Calculated properties

formula  symmetry  case  functional  remark  result  experiment
Ti4C3O  Cmmm  Ge substituting for C (site 2 of 2), 1 in 12  HSE06  -  electronic DOS in a window of about ±0.4 eV centered on the Fermi energy 0.261 states/eV per atom  -
Ga6NP3As2  Pm  Zn substituting for Ga (site 5 of 6), 1 in 12  LDA  doubtful: it includes the strain energy of another functional's geometry  substitutional energy 0.40 eV  -
Mn$_2$ZrP$_2$(100) surface  No. 139  3.8 Å film  PBEsol  -  computed VBM–CBM gap 0.00 eV  -
Al$_2$GaInN$_4$  No. 121  neutral In-on-Al antisite defect (In$_\text{Al}$), 40-atom cell, from the pure elements  HSE06  -  ΔE$_f$ 3.31 eV  -
ZnMg$_4$Ca$_2$  No. 166  -  PET-MAD-S 1.6 (machine-learned potential)  -  V/N 25.5 Å3/atom  -
BiSbS$_3$  No. 12  2D slab, 1 layer  r²SCAN+D3(BJ)  -  ionization potential (IP) 6.36 eV  -
Al$_8$AuAgNi$_2$Sr$_4$  No. 8  -  PBEsol  -  electronic DOS in a window of about ±0.4 eV centered on the Fermi energy 0.459 states/eV per atom; excess enthalpy over a mechanical mixture of Amm2 Sr$_2$NiAuAl$_4$ and Amm2 Sr$_2$NiAgAl$_4$ 0.413 meV/atom  -
MoY$_6$O$_{12}$  No. 148  -  B1WC  -  computed largest spacing between adjacent energy levels near the Fermi level 3.803 eV; computed occupied-unoccupied gap 3.803 eV  -
ilmenite-type NbLiO$_3$  No. 148  Ir replacing Nb (Ir$_\text{Nb}$), 1 in 8  HSE06  -  computed largest spacing between adjacent energy levels near the Fermi level 1.837 eV; computed occupied-unoccupied gap 1.619 eV; net μ$_{spin}$ per cell 2 μ_B; highest spin magnetic moment among all atomic sites 1.020 μ_B  undoped NbLiO3 (R3c): band gap = 4.09 eV (UV absorption edge)
ZnCsI$_3$(001) surface  No. 12  12.3 Å film  HSE06  -  surface formation energy 0.03 J/m2  -
TiHfAsP  No. 187  Zr replacing Hf (Zr$_\text{Hf}$), 1 in 8  r2SCAN  -  substitutional energy -0.26 eV  -
Sc$_2$GeTe$_4$(100) surface  No. 119  5.8 Å film  r2SCAN  -  electron affinity 4.13 eV  -
KThCuS3  Cmcm  neutral S vacancy (5-fold site), 36-atom cell, from the pure elements  r2SCAN  -  ΔE$_f$ 4.37 eV  -
BiSr$_2$SbO$_6$  No. 146  -  LDA  doubtful: it includes the strain energy of another functional's geometry  formation enthalpy -2.35 eV atom⁻¹  -
Pd$_2$HfSr(110) surface  No. 123  4.8 Å film  TM  -  work function 2.95 eV  -
scheelite-type VLuO$_4$  No. 88  K replacing Lu (K$_\text{Lu}$), 1 in 8  HSE06  doubtful: the cell isn't fully relaxed  computed largest spacing between adjacent energy levels near the Fermi level 3.413 eV; computed occupied-unoccupied gap 0.418 eV; net μ$_{spin}$ per cell 2 μ_B; highest spin magnetic moment among all atomic sites 0.278 μ_B  undoped VLuO4 (I41/amd): band gap = 3.8 eV (single crystal)